HfN$_4$Sn$_2$ (P2$_1$/m, No. 11); PBEsol; mean separation ⟨d⟩ between hafnium and its 4 closest neighbors: 2.063 Å
Pt2Si (I4/mmm), As substituting for Si, 1 in 8; PBEsol; energy of substitution: 2.03 eV
Na2TaNbO6 (R3); r2SCAN+D3(BJ); CBM effective mass: 2.78 m_0
CsH$_6$KMn (F-43m, No. 216), (110) face, thickness t = 6.0 Å; PBEsol; E$_{vac}$ − E$_{VBM}$: 4.99 eV
As$_2$Br$_3$Cl$_3$I$_6$Sb$_2$, two-dimensional crystal; PBE (remark: doubtful); E$_{vac}$ − E$_{CBM}$: 4.16 eV
Ta2Nb2AsP3 (C2), Hf substituting for Nb (site 1 of 2), 12.5% Hf; PBE; unit-cell edge length a: 4.781 Å; length of lattice vector b: 11.54 Å; unit-cell edge length c: 4.782 Å; average distance from the dopant site to its 6 nearest neighbors: 2.610 Å; atomic volume change ΔΩ/Ω$_0$: 0.812 %
aluminium, (111) face, thickness t = 11.5 Å; EAM (force field); surface formation energy: 0.87 J/m^2 [experimental value: Al (Fm-3m): mean surface energy 1.1 J/m² (300 K, approximate)]
GaIn$_3$O$_8$Zn$_2$ (R-3m, No. 166); MACE-MPA-0+D3(BJ) (machine-learned potential); arithmetic mean of the Voigt and Reuss shear moduli: 60.07 GPa; E$_{VRH}$: 158.7 GPa; elastic stiffness constant C$_{11}$: 231.7 GPa; elastic stiffness constant C$_{12}$: 107.6 GPa; elastic stiffness constant C$_{13}$: 99.39 GPa; elastic stiffness constant C$_{33}$: 252.3 GPa
marcasite chromium diantimonide, (010) face, thickness t = 6.9 Å; PBE (remark: not the ground state); work function φ: 4.67 eV
chalcopyrite ZnSiP2 (I-42d), (110) surface, 9.6 Å film; PBE; E$_{vac}$ − E$_{VBM}$: 5.58 eV
Ga$_6$In$_6$S$_2$Se$_9$Te (P31m, No. 157); HSE06@PBE; calculated band gap: 1.22 eV
Ge$_3$N$_{16}$Si$_9$ (P1, No. 1), O dopant on a N site (site 3 of 16), 1 in every 16 substituted; r2SCAN+D3(BJ) (remark: doubtful: it includes the strain energy of another functional's geometry); energy of substitution: 1.29 eV
orthorhombic magnesium germanium nitride (Pna2$_1$, No. 33); PBE; E$_f$: -0.55 eV atom⁻¹
SnGeO4 (Cmmm); LDA (remark: doubtful: it includes the strain energy of another functional's geometry); E$_f$: -2.04 eV atom⁻¹
AgAu (R-3m), In substituting for Ag, 1 in 16; PBEsol; energy of substitution: -0.26 eV
MgZnSiGeO6 (R3), neutral Ge-on-Mg antisite, 40-atom cell, from the pure elements; r2SCAN (remark: doubtful: it includes the strain energy of another functional's geometry); defect formation energy: 5.79 eV
L10 PtFe (P4/mmm), (110) surface, 5.7 Å film; PBE (remark: doubtful: it includes the strain energy of another functional's geometry); surface formation energy: 2.12 J/m^2
α-germanium(II) selenide (Pnma, No. 62), two-dimensional crystal, layer count 2; r2SCAN+rVV10; E$_{vac}$ − E$_{VBM}$: 5.00 eV [experimental value: GeSe (orthorhombic (GeS-type, Pnma)): ionisation energy 5.47 eV (photoemission)]
InGa3Se2S2 (P3m1), P substituting for Se (site 2 of 2), 1 in 8; LDA; calculated electronic gap between occupied and empty levels: 0.000 eV
HfN$_8$Si$_5$ (I-4, No. 82), neutral N interstitial, 28-atom cell, μ$_i$ = μ$_i$(pure element); MACE-MPA-0 (machine-learned potential); defect formation energy: 2.12 eV
PdPt$_3$S$_4$Se$_4$ (P-1, No. 2); PBEsol; volume: 21.3 Å3/atom
rock-salt lead monoselenide; WC (remark: doubtful: it includes the strain energy of another functional's geometry); E$_f$: -0.52 eV atom⁻¹ [experimental value: formation enthalpy -103 kJ/mol, or -0.534 eV/atom (cubic)]
Ge$_{14}$InSi$_3$ (P3, No. 143), distant dopant pair; r2SCAN (remark: doubtful: the cell, or its vacuum, may be too small for this result); pair interaction energy (negative = attractive): 0.137 eV
AsIn$_4$Sb$_3$ (P-43m, No. 215); revPBE (remark: doubtful); max. Γ phonon freq. (computed cell): 169.1 cm-1
monoclinic CoSb2 (P21/c), (001) surface, 5.8 Å film; LDA; work function φ: 4.43 eV
AsIn$_3$Sb$_2$ (Cm, No. 8), Si dopant on a Sb site, (001)-oriented, in-plane biaxial strain of +2.25%, 1 of 10 sites doped; PBEsol; energy of substitution: 1.08 eV
Ga$_2$In$_4$S$_5$Se, two-dimensional crystal; SCAN (remark: doubtful); E$_{vac}$ − E$_{CBM}$: 4.35 eV
wurtzite aluminum monophosphide (P6$_3$mc, No. 186), (10-10) face, thickness t = 10.1 Å; PBEsol; calculated band gap: 1.72 eV [experimental value: bulk AlP (zinc blende, F-43m): band gap 2.43 eV (298 K)]
WTiCAl (R3m), neutral Ti vacancy, 28-atom cell, from the pure elements; MACE-MPA-0 (machine-learned potential); defect formation energy: 3.72 eV
AlGa$_3$O$_6$ (R3, No. 146); PBE; unit-cell edge length a: 5.002 Å; unit-cell edge length c: 13.50 Å
Ge$_2$HfN$_8$Si$_2$Zr (Pm, No. 6); PBEsol (remark: doubtful: it includes the strain energy of another functional's geometry); E$_f$: -1.00 eV atom⁻¹
thorium(IV) silicate (I4$_1$/amd, No. 141), (110) face, thickness t = 10.1 Å; PBEsol; surface formation energy: 1.16 J/m^2